Computed values

VPd₂Au (P4/mmm, no. 123) was studied in r²SCAN, where its volume equals 15.1 Å³/atom. Within PBEsol, Au₅Ge (C2/m, no. 12) (on the lattice of Pt5Ge) is found to have an avg. NN distance r_NN of 2.699 Å and a mean distance between the Au site and its first-shell neighbors of 2.821 Å. TaCo₃B₂ (P6/mmm, no. 191) was studied in LDA, where its ΔH_f equals -0.53 eV atom⁻¹. Within MACE-MPA-0 (machine-learned potential), In₃Al₅PAs₇ (R3m, no. 160) is found to have a Voigt–Reuss–Hill shear modulus of 28.29 GPa, a Hill Young's modulus E_H of 74.68 GPa, an elastic constant C11 of 116.1 GPa, an elastic constant C12 of 50.03 GPa, an elastic constant C13 of 40.91 GPa and an elastic constant C33 of 126.5 GPa. Within PET-MAD-S 1.6 (machine-learned potential), V₂PdAuS₄ (P3̄m1, no. 164) is found to have a volume of 16.4 Å³/atom. Within HSE06+BSE, trirutile magnesium ditantalate (-3% biaxial strain in the (001) plane) is found to have a binding energy of the lowest zero-momentum exciton of 0.473 eV and a n(589 nm) with excitonic effects of 2.323. Experiment gives unstrained MgTa2O6 (P42/mnm) a refractive index of 2.18 (along c, direct focusing in a polarizing microscope). Within mTASK, AsI₂ (P1̄, no. 2) is found to have a calculated minimum direct energy gap of 2.200 eV. Within optB88-vdW, InAlTe2 (R-3m) is found to have a bulk modulus B_0 of 37 GPa. Within PBEsol+DMFT, PdPtZnTe₆ (P312, no. 149) is found to have a calculated band-gap energy of 0.00 eV. Within MACE-MPA-0 (machine-learned potential), MgLa₂PbO₆ (R3̄, no. 148) (remark: without LO-TO splitting) is found to have an ω_max(Γ) of 588 1/cm. Within PBEsol, CsCdBiBr₆ (P312, no. 149) is found to have a ΔH_f of -1.17 eV atom⁻¹. TiAlPt₁₀P₂ (I4/mmm, no. 139) was studied in PBEsol, where its volume equals 14.9 Å³/atom. Within PBEsol, PdAuSi₄ (P4/mmm, no. 123) is found to have a ΔH_f of -0.04 eV atom⁻¹. Within LDA, TiPt₂S₃Se₃ (P3m1, no. 156) (remark: doubtful: it includes the strain energy of another functional's geometry) is found to have a ΔH_f of -0.70 eV atom⁻¹. Pb₄MgS₂Se₃ (R3̄m, no. 166) was studied in HSE06, where its volume equals 26.4 Å³/atom. ScMnCl5 (C2/c) was studied in PBEsol, where its volume equals 27.3 Å³/atom. Within MS-B86bl, NbV₂Se₄Te₂ (P3m1, no. 156) (no spin) (remark: doubtful: it includes the strain energy of another functional's geometry) is found to have an energy difference E − E_FM (reference initialized as FM) of 208.4 meV per V atom. Cs₂BaZn₂Te₄ (C2/m, no. 12) was studied in r²SCAN, where its volume equals 40.0 Å³/atom. Ag₄CuIn₃ (P3m1, no. 156) (+0.8% biaxial strain in the (11-20) plane) was studied in r²SCAN, where its length of lattice vector a equals 3.119 Å, its unit-cell parameter c equals 18.32 Å, its ρ equals 9.104 g/cm³, its avg. NN distance r_NN equals 2.850 Å, its shortest Cu nearest-neighbour distance equals 2.673 Å and its maximum first-shell bond length around copper equals 2.743 Å. Within MS0, CoNi₃ (P4/nmm, no. 129) (remark: doubtful: it includes the strain energy of another functional's geometry) is found to have a ΔH_f of -0.04 eV atom⁻¹. naphthalene (C₁₀H₈) (at 0.5 GPa) was studied in DD-RSH-CAM, where its calculated band-gap energy equals 5.28 eV. When C10H8 (P21/c) at ambient pressure is measured, the band gap is 5.5 eV (upper end of the quoted range of measured gaps). Within PBEsol, LaScRu₂O₆ (R3, no. 146) is found to have a volume of 12.0 Å³/atom. Zr₂OsSi₂ (C2/m, no. 12) was studied in MACE-MPA-0 (machine-learned potential), where its volume equals 17.1 Å³/atom. MgTaAu₆ (P4/mmm, no. 123) was studied in r²SCAN, where its D(E) averaged from about 0.2 eV below to about 0.2 eV above E_F equals 0.559 states/eV per atom, its Voigt–Reuss–Hill shear modulus equals 24.01 GPa, its Hill Young's modulus E_H equals 68.23 GPa, its elastic constant C11 equals 161.3 GPa, its elastic constant C12 equals 136.1 GPa and its elastic constant C13 equals 133.5 GPa.